{"compound": "Y2Zn", "space_group": "I4/mcm, tetragonal", "method": "MACE-MPA-0 (machine-learned potential)", "volume [Å³ per atom]": 26.7}
{"compound": "CdGaAlSTe2Se", "space_group": "P1, triclinic", "method": "GGA-PBEsol", "hole mass (harmonic mean over directions) [m_e]": 0.281, "shear modulus (Hill average) [GPa]": 18.81, "Young's modulus (Hill average) [GPa]": 47.78, "highest zone-centre vibration of the computed cell [cm⁻¹]": 399.0, "energy of mixing from CdGaAlSSe3 and CdGaAlSTe3 in the P1 structure [meV/atom]": 4.705, "Poisson's ratio (Hill average)": 0.270}
{"compound": "B19 VPt", "space_group": "Pmma", "method": "GGA-PBEsol", "resistivity at 300 K [μΩ cm]": 19.3}
{"compound": "shirokshinite (K0.5Na0.5MgSi2O5F)", "method": "GGA-PBEsol", "calculated smallest direct gap [eV]": 5.273}
{"compound": "Ti6GaC", "space_group": "R-3, rhombohedral", "method": "HSE", "density of states within about 0.2 eV of the Fermi level [states/eV per atom]": 0.539}
{"compound": "ZnAl2O4 spinel", "space_group": "Fd-3m", "system": "-1.5% uniaxial strain along [110]", "experiment": "unstrained ZnAl2O4 (Fd-3m): highest zone-centre phonon 758 cm⁻¹ (single crystal, Raman)", "method": "r²SCAN", "remark": "without LO-TO splitting", "highest zone-center phonon frequency [cm⁻¹]": 787}
{"compound": "Tl2ZrCl4IBr", "space_group": "Cm, monoclinic", "system": "(001) in-plane biaxial strain of +3%", "method": "vdW-DF3-opt1", "energy relative to the unstrained cell [meV/atom]": 4.724, "mean in-plane stress, positive in tension [GPa]": 0.840}
{"compound": "CdAs2", "space_group": "I4122", "system": "-0.8% uniaxial strain along [001]", "experiment": "unstrained CdAs2 (I4122): band gap 1.0 eV (298 K)", "method": "r2SCAN50", "calculated band gap [eV]": 3.23}
{"compound": "In2Al4P5As", "space_group": "P3m1, trigonal", "method": "r2SCAN+D3(BJ)", "formation energy [eV per atom]": -0.57}
{"compound": "ordered Sc2Hf0.5Ti0.5Ir3", "space_group": "C2/m, monoclinic", "system": "ε_biax = +1% in the (100) plane, all other strains zero", "method": "PET-OMat-S (machine-learned potential)", "remark": "without LO-TO splitting", "highest zone-center phonon frequency [cm⁻¹]": 272}
{"compound": "Pb3CdSnS5", "space_group": "R3m", "system": "-1% uniaxial strain along [0001]", "method": "HSE", "lattice constant a [Å]": 4.137, "lattice constant c [Å]": 50.02, "density [g/cm³]": 6.805, "mean distance to the nearest neighbour [Å]": 2.888, "shortest distance from Sn to its first shell of neighbours [Å]": 2.895, "longest distance from Sn to its first shell of neighbours [Å]": 2.905}
{"compound": "KCd4Sb3", "space_group": "P4/mmm, tetragonal", "method": "MACE-MPA-0 (machine-learned potential)", "shear modulus (Hill average) [GPa]": 2.68, "Young's modulus (Hill average) [GPa]": 7.72, "elastic constant C11 [GPa]": 39.75, "elastic constant C12 [GPa]": 11.86, "elastic constant C13 [GPa]": 15.79, "elastic constant C33 [GPa]": 26.20}
{"compound": "TiSn", "space_group": "I4/mmm, tetragonal", "method": "HISS", "calculated band gap [eV]": 0.00}
{"compound": "platinum digermanide", "space_group": "Pnnm, orthorhombic", "system": "ε_biax = +2% in the (001) plane, all other strains zero", "method": "GGA-PBEsol", "density of states within about 0.2 eV of the Fermi level [states/eV per atom]": 0.380, "energy relative to the unstrained cell [meV/atom]": 15.14, "mean in-plane stress, positive in tension [GPa]": 6.577}
{"compound": "NbPdGeSi", "space_group": "Pmn21, orthorhombic", "method": "r²SCAN", "calculated band gap [eV]": 0.00}
{"compound": "Hg2SeTe", "space_group": "Pmm2", "method": "BEEF-vdW", "volume [Å³ per atom]": 35.1}